DFT results

| Crystal | Space group | Theory | Bulk modulus [GPa] | measured |
|---|---|---|---|---|
| K3NaTa4O12 | R3m | r²SCAN | 189 | - |
| hexagonal Ni2Ge | P-62m | r²SCAN | 181 | - |
| hexagonal Ge9O3N10 | P6_3 | r²SCAN | 111 | - |
| rhombohedral ScCm7Mo6O30 | R-3 | r²SCAN+U | 99 | - |
| Sc2PdGe3 | P63/mmc | r²SCAN | 103 | - |
| K2Ag3S2I | R-3m | r²SCAN | 11 | - |
| trigonal ZrTeSe | P3m1 | r²SCAN+D4 | 27 | - |
| tetragonal SrNiC2 | P4_1 | r²SCAN | 111 | - |
| NaPd3Hg5 | P4/nmm | r²SCAN | 59 | - |
| Sn4Sb | R-3m | r²SCAN | 50 | - |
| tetragonal Tl2CdGeTe4 | I-42m | r²SCAN | 23 | - |
| rhombohedral CoAl3O6 | R3 | r²SCAN+rVV10 | 263 | - |
| monoclinic Rb5AlO4 | P2_1/c | r²SCAN | 27 | - |
| Zn3GeP2Se2 | I-42d | r²SCAN+rVV10 | 77 | - |
| delafossite CuGaO2 | R-3m | r²SCAN+U | 172 | bulk modulus = 202 GPa (delafossite, powder) |
| orthorhombic Tb2MgNi6Al8Si | Cmmm | GGA-PBEsol | 126 | - |
| orthorhombic Mo3Tc2Si3 | Fmmm | r²SCAN | 262 | - |
| monoclinic BiPt5Se3 | Pc | r²SCAN | 131 | - |
| hexagonal LiBeSb | P6_3mc | r²SCAN | 58 | - |
| orthorhombic TaWOsB | Cmc2_1 | GGA-PBEsol | 328 | - |
| Ca2ReC2 | Pnma | GGA-PBEsol | 69 | - |
| cubic Fe3InO6 | Ia-3 | r²SCAN+U | 197 | - |
| ScTeSe | P-1 | r²SCAN | 49 | - |
| hexagonal Ti4ZnC3 | P6_3/mmc | r²SCAN | 171 | - |